{"compound": "Ga₃In₃SeTe₅", "space_group": "Cm", "system": "sheet, 1 layer", "method": "HISS", "theoretical smallest direct gap [eV]": 2.304}
{"compound": "HfSSe", "space_group": "C2/c", "method": "HSE06+D3", "theoretical smallest direct gap [eV]": 1.578, "hole mass (harmonic mean over directions) [m_e]": 0.324}
{"compound": "BeCd2ZnS4", "space_group": "R3m", "system": "(11-20) surface, 7.7 Å film", "method": "DFT-HSE06", "theoretical smallest direct gap [eV]": 3.144}
{"compound": "Ag₃RbTe₂", "space_group": "C2/m", "system": "(110) surface plane, 8.7 Å film", "method": "HISS+SOC", "theoretical smallest direct gap [eV]": 1.645}
{"compound": "PtSSe", "space_group": "C2/m", "method": "HSE06+D3", "theoretical smallest direct gap [eV]": 1.241}
{"compound": "CdMg₂Se₂Te", "space_group": "Cmc2₁", "method": "DFT-r2SCAN", "theoretical smallest direct gap [eV]": 2.450}
{"compound": "ordered ZnS₀.₄Se₀.₂Te₀.₄", "space_group": "R3m", "method": "HISS+SOC", "theoretical smallest direct gap [eV]": 1.311, "hole mass (harmonic mean over directions) [m_e]": 0.281}
{"compound": "La₃PAs₂", "space_group": "Immm", "system": "(010) surface plane, 12.1 Å film", "method": "DFT-r2SCAN", "remark": "doubtful: the gap is so narrow that the bands may be crossed or inverted", "theoretical smallest direct gap [eV]": 0.096}
{"compound": "ordered Mg₀.₅Zn₀.₅Se₀.₇₅Te₀.₂₅", "space_group": "Cm", "system": "(010) surface plane, 4.2 Å film", "method": "DFT-HSE06", "theoretical smallest direct gap [eV]": 3.632}
{"compound": "SrTe₃", "space_group": "P-42₁m", "method": "DFT-PBEsol", "theoretical smallest direct gap [eV]": 0.841}
{"compound": "Al₂Mg₂Se₅", "space_group": "P-3m1", "method": "mTASK", "theoretical smallest direct gap [eV]": 3.479}
{"compound": "ZrS₂", "space_group": "Fd-3m", "system": "(001) surface plane, 10.3 Å film", "method": "DFT-PBEsol", "theoretical smallest direct gap [eV]": 0.572}
{"compound": "K4NaAt5", "space_group": "R-3m", "system": "(11-20) surface, 10.0 Å film", "method": "HSEsol", "theoretical smallest direct gap [eV]": 3.582}
{"compound": "Cs₂PoI₆", "space_group": "Fm-3m", "system": "(111) surface plane, 13.5 Å film", "method": "DFT-PBEsol", "theoretical smallest direct gap [eV]": 1.525}
{"compound": "BiSrNa", "space_group": "P-62m", "system": "(10-10) surface plane, 21.6 Å film", "method": "sX-LDA", "theoretical smallest direct gap [eV]": 0.352}
{"compound": "ordered Hg₀.₅Zn₀.₅S₀.₅Se₀.₅", "space_group": "P222₁", "system": "(110) surface plane, 16.3 Å film", "method": "DFT-r2SCAN", "theoretical smallest direct gap [eV]": 1.224}
{"compound": "BiAgSr", "space_group": "F-43m", "system": "(110) surface plane, 10.0 Å film", "method": "HISS+SOC", "theoretical smallest direct gap [eV]": 0.618}
{"compound": "KNCO", "space_group": "R3m", "system": "(11-20) surface plane, 10.4 Å film", "method": "HISS", "theoretical smallest direct gap [eV]": 6.192}
{"compound": "HfGeN₂O", "space_group": "Cc", "method": "HSE03", "theoretical smallest direct gap [eV]": 4.563}
{"compound": "PdRbCsS₂", "space_group": "Imm2", "system": "(100) surface plane, 11.0 Å film", "method": "DFT-HSE06", "theoretical smallest direct gap [eV]": 1.299}
{"compound": "SnCsF₃", "space_group": "Pnma", "system": "(010) surface plane, 4.5 Å film", "method": "DFT-HSE06", "theoretical smallest direct gap [eV]": 5.270}
{"compound": "rhombohedral In₂O₃", "method": "GW (G₀W₀@r2SCAN)", "theoretical smallest direct gap [eV]": 2.545, "experimental value": "In2O3 (Ia-3): band gap = 2.7 eV"}
{"compound": "TaO₂", "space_group": "P2₁/c", "system": "(010) surface plane, 7.2 Å film", "method": "DFT-HSE06", "theoretical smallest direct gap [eV]": 1.306, "experimental value": "TaO2 (P42/mnm): band gap = 0.3 eV (film, spectroscopic ellipsometry)"}
{"compound": "BiZnFr", "space_group": "P-6m2", "system": "(11-20) surface plane, 11.7 Å film", "method": "DFT-HSE06", "theoretical smallest direct gap [eV]": 0.930}
{"compound": "Ga₃PAs₂", "space_group": "Cc", "system": "(010) surface plane, 17.8 Å film", "method": "DFT-HSE06", "theoretical smallest direct gap [eV]": 1.807}
{"compound": "Th₂N₂S", "space_group": "P-3m1", "system": "(11-20) surface plane, 8.0 Å film", "method": "DFT-HSE06", "theoretical smallest direct gap [eV]": 2.512}
{"compound": "CoLa₂Si", "space_group": "R3m", "system": "(11-20) surface plane, 8.1 Å film", "method": "DFT-PBEsol", "remark": "doubtful: the gap is so narrow that the bands may be crossed or inverted", "theoretical smallest direct gap [eV]": 0.077}
{"compound": "ordered Ga₀.₇₅Al₀.₂₅As₀.₇₅Sb₀.₂₅", "space_group": "R3m", "system": "(11-20) surface plane, 8.2 Å film", "method": "DFT-HSE06", "theoretical smallest direct gap [eV]": 1.899}
{"compound": "ordered Sn₀.₂₅Ge₀.₇₅S₀.₅Se₀.₅", "space_group": "R3m", "system": "(11-20) surface plane, 9.8 Å film", "method": "DFT-r2SCAN", "remark": "doubtful", "theoretical smallest direct gap [eV]": 0.825}
{"compound": "SrHOBr", "space_group": "P6₃mc", "method": "HISS", "theoretical smallest direct gap [eV]": 6.307}
{"compound": "LaSeCl", "space_group": "Pnma", "system": "(100) surface, 18.8 Å film", "method": "DFT-HSE06", "theoretical smallest direct gap [eV]": 2.159}
{"compound": "MgO", "space_group": "P6₃mc", "method": "DFT-HSE06", "theoretical smallest direct gap [eV]": 5.244, "experimental value": "MgO (Fm-3m): band gap = 7.8 eV (direct)"}